First-principles data

Within r2SCAN, SrYAl4 (space group F-43m) (-0.5% biaxial strain in the (110) plane) (remark: without LO-TO splitting) is found to have a maximum zone-center phonon frequency (no LO-TO splitting) of 351 1/cm.
Within r²SCAN+D3(BJ), PbCdSeTe (space group P3m1) (under 1.5 GPa pressure) (remark: without LO-TO splitting) is found to have a maximum zone-center phonon frequency (no LO-TO splitting) of 181 1/cm.
Within PBEsol, PbSi3 (space group P-6m2) (remark: without LO-TO splitting) is found to have a maximum zone-center phonon frequency (no LO-TO splitting) of 453 1/cm.
CoMnSe2 (space group P-4m2) was studied in optB86b-vdW (remark: doubtful; without LO-TO splitting), where its maximum zone-center phonon frequency (no LO-TO splitting) equals 308 1/cm.
Ru4La4Si3Ge (space group I4mm) (under 1.5 GPa pressure) was studied in HSE06 (remark: without LO-TO splitting), where its maximum zone-center phonon frequency (no LO-TO splitting) equals 364 1/cm.
Within PBEsol, Al2Ge2O7 (space group C2/m) (remark: without LO-TO splitting) is found to have a maximum zone-center phonon frequency (no LO-TO splitting) of 1099 1/cm.
MoNbRuCu (space group P2/m) was studied in HSE06 (remark: without LO-TO splitting), where its maximum zone-center phonon frequency (no LO-TO splitting) equals 252 1/cm.
Within r²SCAN+D3(BJ), SnKFI2 (space group P2_1/m) (+3% equibiaxial strain in (001)) (remark: without LO-TO splitting) is found to have a maximum zone-center phonon frequency (no LO-TO splitting) of 414 1/cm.
Within PBEsol, palmierite-type V2Sr3O8 (+3% equibiaxial strain in (10-10), other strain components zero) (remark: without LO-TO splitting) is found to have a maximum zone-center phonon frequency (no LO-TO splitting) of 856 1/cm.
Within HISS, Ga2CaS2Te2 (space group C2) (remark: without LO-TO splitting) is found to have a maximum zone-center phonon frequency (no LO-TO splitting) of 371 1/cm.
Within r2SCAN, RbPSe3 (space group Immm) (remark: without LO-TO splitting) is found to have a maximum zone-center phonon frequency (no LO-TO splitting) of 511 1/cm.
Within r2SCAN, MoNbHf4C6 (space group C2/m) (remark: without LO-TO splitting) is found to have a maximum zone-center phonon frequency (no LO-TO splitting) of 701 1/cm.
Within r²SCAN+rVV10, SnCuSeS2 (space group C2/m) (remark: without LO-TO splitting) is found to have a maximum zone-center phonon frequency (no LO-TO splitting) of 367 1/cm.
FrOsF6 (space group R-3m) was studied in HSE03 (remark: without LO-TO splitting), where its maximum zone-center phonon frequency (no LO-TO splitting) equals 690 1/cm.
Within rVV10, GaInS2Se (space group Cmc2_1) (under uniaxial strain of -2.25% in the [010] direction) (remark: without LO-TO splitting) is found to have a maximum zone-center phonon frequency (no LO-TO splitting) of 353 1/cm.
Within PBEsol, AlIn2Ir3 (space group P4/mmm) (remark: without LO-TO splitting) is found to have a maximum zone-center phonon frequency (no LO-TO splitting) of 364 1/cm.
Within rVV10, Sb2Se2Te (space group R3m) (remark: without LO-TO splitting) is found to have a maximum zone-center phonon frequency (no LO-TO splitting) of 178 1/cm.
β-InSe (under uniaxial strain of +0.5% in the [11-20] direction) was studied in LDA (remark: without LO-TO splitting), where its maximum zone-center phonon frequency (no LO-TO splitting) equals 231 1/cm. As measured, unstrained InSe (P63/mmc) has a highest zone-centre phonon of 227 cm⁻¹ (micro-Raman at room temperature).
CaYSn2 (space group P4/mmm) was studied in HSEsol (remark: without LO-TO splitting), where its maximum zone-center phonon frequency (no LO-TO splitting) equals 205 1/cm.
Hg3MgS2Te2 (space group Amm2) was studied in PBEsol (remark: without LO-TO splitting), where its maximum zone-center phonon frequency (no LO-TO splitting) equals 303 1/cm.
SnSrO3 (space group Cmcm) was studied in PBEsol (remark: without LO-TO splitting), where its maximum zone-center phonon frequency (no LO-TO splitting) equals 653 1/cm.
Within HISS, BaAg2Si2 (space group I4/mmm) (remark: without LO-TO splitting) is found to have a maximum zone-center phonon frequency (no LO-TO splitting) of 393 1/cm.
AgAlSe2 (space group P3m1) (-0.75% uniaxial strain along [1-100]) was studied in PBE0 (remark: without LO-TO splitting), where its maximum zone-center phonon frequency (no LO-TO splitting) equals 371 1/cm.
Within PET-OMAD-S (machine-learned potential), ordered InP0.625Sb0.375 (space group Pm) (remark: without LO-TO splitting) is found to have a maximum zone-center phonon frequency (no LO-TO splitting) of 315 1/cm.
Rh2NiInB (space group P4/mmm) was studied in PBEsol (remark: without LO-TO splitting), where its maximum zone-center phonon frequency (no LO-TO splitting) equals 607 1/cm.
LiLaScCd (space group F-43m) was studied in HSE03 (remark: without LO-TO splitting), where its maximum zone-center phonon frequency (no LO-TO splitting) equals 281 1/cm.
Al4AsBi3 (space group P-43m) was studied in SevenNet-0 (machine-learned potential) (remark: without LO-TO splitting), where its maximum zone-center phonon frequency (no LO-TO splitting) equals 285 1/cm.
ZrSeTe (space group C2/m) (-1.6% uniaxial strain along [100]) was studied in r²SCAN+rVV10 (remark: without LO-TO splitting), where its maximum zone-center phonon frequency (no LO-TO splitting) equals 237 1/cm.
Within r2SCAN, Rh2MgCaO2 (space group Fmmm) (remark: without LO-TO splitting) is found to have a maximum zone-center phonon frequency (no LO-TO splitting) of 698 1/cm.
Within BEEF-vdW, CsSrH2F (space group P4/mmm) (remark: without LO-TO splitting) is found to have a maximum zone-center phonon frequency (no LO-TO splitting) of 946 1/cm.
LaSrSi2 (space group Cmcm) was studied in PBEsol (remark: without LO-TO splitting), where its maximum zone-center phonon frequency (no LO-TO splitting) equals 353 1/cm.
Within MACE-MPA-0 (machine-learned potential), SnCoMn2 (space group F-43m) (+1% equibiaxial strain in (111)) (remark: without LO-TO splitting) is found to have a maximum zone-center phonon frequency (no LO-TO splitting) of 204 1/cm.